Calculated properties

Fe1 Mo1 Ti3 V3 in R$\bar{3}$, rhombohedral, 2 + 2 superlattice by HSE06 hybrid DFT → volume per atom 14.3 Å³ per atom
Ir4 Si1 Sn1 Zr2 in C2/m, monoclinic, 2 + 2 superlattice by r2SCAN meta-GGA → volume per atom 17.0 Å³ per atom
CrB-type yttrium monosilicide by r2SCAN meta-GGA → volume per atom 21.7 Å³ per atom
cubic BaPbO3 in Pm-3m by r²SCAN+rVV10 → volume per atom 15.6 Å³ per atom [measured: BaPbO3 (C2/m): volume = 15.47 Å³/atom (diffraction)]
C1 In1 V2 in P6$_3$/mmc, hexagonal by MACE-MPA-0 (machine-learned potential) → volume per atom 13.5 Å³ per atom
Hf1 Ru1 Si1 in P$\bar{6}$m2, hexagonal by AM05 → volume per atom 15.6 Å³ per atom
AgAuF$_4$ (silver tetrafluoroaurate) in Pmmn, orthorhombic, 2 + 2 superlattice by rev-vdW-DF2 → volume per atom 15.3 Å³ per atom [measured: AgAuF4 (I4/mcm): volume = 15.12 Å³/atom (diffraction)]
Ca1 Ga7 Mg1 Sr1 in P$\bar{4}$m2, tetragonal, 2 + 2 superlattice by PET-OMat-S (machine-learned potential) → volume per atom 21.7 Å³ per atom
beta-RbCuC$_2$ by AM05 → volume per atom 25.1 Å³ per atom [measured: volume = 24.47 Å³/atom (diffraction)]
Na2SrSeS in P3m1, 1 + 1 superlattice by r2SCAN meta-GGA → volume per atom 26.1 Å³ per atom
S2 Sn1 Te2 Zr1 in Cm, monoclinic by r²SCAN+D3(BJ) → volume per atom 27.9 Å³ per atom
Zr8FeNiCo2 in P4212, 2 + 2 superlattice by DFT (PBEsol) → volume per atom 17.7 Å³ per atom
wurtzite CdSe in P63mc by PBEsol+D3(BJ) → volume per atom 27.1 Å³ per atom [measured: volume = 28.05 Å³/atom (diffraction)]
Ag1 Au1 Ba1 Cu1 Pt2 in Pma2, orthorhombic, 2 + 2 superlattice by HSE06 hybrid DFT → volume per atom 20.1 Å³ per atom
Mo1 Pd2 Pt2 W1 in Pmm2, orthorhombic, 2 + 2 superlattice by DFT (PBEsol) → volume per atom 14.7 Å³ per atom
Ge2 Hf3 N1 Zr3 in P31m, trigonal, 1 + 1 superlattice by r2SCAN meta-GGA → volume per atom 20.1 Å³ per atom